Simulation summary

1. rock-salt barium oxide: rigid-ion Morse (force field) average volume per atom 21 A^3/atom
2. NbVWS8 (Cm): PET-MAD-S 1.6 (machine-learned potential) average volume per atom 29 A^3/atom
3. Al₂CuIrSc₄ (R3̄m, no. 166), -1% biaxial strain in the (0001) plane: DFT-PBE average volume per atom 18 A^3/atom
4. AlCuTi₂ (Pmmm, no. 47): DFT-PBEsol average volume per atom 15 A^3/atom
5. ordered MgS₀.₅Se₀.₅ (P4̄m2, no. 115), +1.6% uniaxial strain along [001]: SevenNet-l3i5 (machine-learned potential) average volume per atom 25 A^3/atom
6. LiZnAuSn (F-43m), at 3 GPa: r²SCAN+SOC average volume per atom 17 A^3/atom
7. Ti₄CuPd (P4/mmm, no. 123): MACE-MPA-0 (machine-learned potential) average volume per atom 18 A^3/atom
8. wurtzite AlAs (P63mc): DFT-PBE average volume per atom 23 A^3/atom; vs observed: AlAs (F-43m): volume = 22.67 Å³/atom (diffraction)
9. InB3N4 (P-6m2): rev-vdW-DF2 average volume per atom 12 A^3/atom
10. ordered Na₀.₅K₁.₅S (Fd3̄m, no. 227): MACE-MPA-0 (machine-learned potential) average volume per atom 31 A^3/atom
11. vacancy-ordered double perovskite cesium tellurium chloride: DFT-PBEsol average volume per atom 32 A^3/atom; vs observed: volume = 31.65 Å³/atom (diffraction)
12. PdPt₃GeSi₃ (Pm, no. 6), -1% uniaxial strain along [010]: PET-OMat-S (machine-learned potential) average volume per atom 16 A^3/atom
13. Al₂GaInN₄ (P4̄2m, no. 111), +1.5% biaxial strain in the (100) plane: MACE-MPA-0 (machine-learned potential) average volume per atom 12 A^3/atom
14. BaHgS2 (R-3m): DFT (r2SCAN) average volume per atom 39 A^3/atom; vs observed: BaHgS2 (Pmc21): volume = 27.86 Å³/atom (296 K, diffraction)
15. Cs2Zn3N2Te (P6/mmm): PBE+D3(BJ) average volume per atom 30 A^3/atom
16. Ba-122 (Ba122), +3% uniaxial strain along [110]: PET-OMat-S (machine-learned potential) average volume per atom 20 A^3/atom; vs observed: unstrained BaFe2As2 (I4/mmm): volume = 20.43 Å³/atom (293 K, diffraction)
17. Nb3WO8 (Cmmm): DFT (r2SCAN) average volume per atom 12 A^3/atom
18. Sc₂YN₃ (P3̄m1, no. 164), +0.8% uniaxial strain along [1-100]: DFT-PBE average volume per atom 13 A^3/atom
19. Ti4VN5 (R-3m), +1.5% biaxial strain in the (11-20) plane: GFN1-xTB (tight binding) average volume per atom 9 A^3/atom
20. Cd3Zn2S3Se2 (R3m): DFT-PBEsol average volume per atom 24 A^3/atom
21. Hf5N5O2 (C2/m): DFT (r2SCAN) average volume per atom 11 A^3/atom
22. ReCr₃ (P4/mmm, no. 123): DFT (r2SCAN) average volume per atom 12 A^3/atom
23. manganese telluride (P6₃/mmc, no. 194), -0.5% biaxial strain in the (0001) plane: DFT-PBE average volume per atom 24 A^3/atom; vs observed: unstrained MnTe (Fm-3m): volume = 26.73 Å³/atom (diffraction)
24. hafnium silicate (Cmmm, no. 65), at 4.5 GPa: DFT-PBEsol average volume per atom 10 A^3/atom; vs observed: HfSiO4 (I41/amd) at ambient pressure: volume = 10.73 Å³/atom (diffraction)
25. BaSr2Cl6 (P-6), -3% biaxial strain in the (0001) plane: DFT (r2SCAN) average volume per atom 26 A^3/atom
26. SnGe₂C₂ (R3m, no. 160): DFT-PBE average volume per atom 16 A^3/atom
27. NiPdPt₂Si₄ (Pm, no. 6): DFT-PBEsol average volume per atom 14 A^3/atom
28. BiSbTe3 (P3m1), +3% uniaxial strain along [11-20]: rev-vdW-DF2 average volume per atom 34 A^3/atom
29. AlScYN₃ (C2/m, no. 12), +1.2% uniaxial strain along [001]: MACE-MPA-0 (machine-learned potential) average volume per atom 12 A^3/atom
30. Al₂Ba₃Si₂ (Immm, no. 71), +0.5% biaxial strain in the (001) plane: DFT-PBEsol average volume per atom 31 A^3/atom; vs observed: unstrained Al2Ba3Si2 (Immm): volume = 29.86 Å³/atom (diffraction)
31. CdZn2SSe2 (P3m1), at 1.5 GPa: SevenNet-0 (machine-learned potential) average volume per atom 24 A^3/atom
32. ordered ZnS₀.₂Te₀.₈ (I4/mmm, no. 139): vdW-DF-C09 (remark: doubtful: it relaxed to a cell whose proportions differ from the given one's by over 8%) average volume per atom 22 A^3/atom